NaCl-type UBi: calculated and measured properties

Volume: expt.: 32.22 Å³/atom (diffraction) | calculated: PET-OMat-S (machine-learned potential) 32.64 Å³/atom; PBEsol 30.4 Å³/atom; HSE06 34.61 Å³/atom; SevenNet-l3i5 (machine-learned potential) 32.23 Å³/atom; HISS 35.29 Å³/atom; LDA 29.6 Å³/atom; r2SCAN 34.53 Å³/atom
Lattice constant a: expt.: 6.364 Å (300 K); 6.363 Å (NaCl type); 6.36 Å (NaCl type, x-ray diffraction); 6.356 Å (B1 (rock salt)) | calculated: PBEsol 6.242 Å
Density: expt.: 11.52 g/cm³ (sodium chloride structure) | calculated: PBEsol 12.19 g/cm³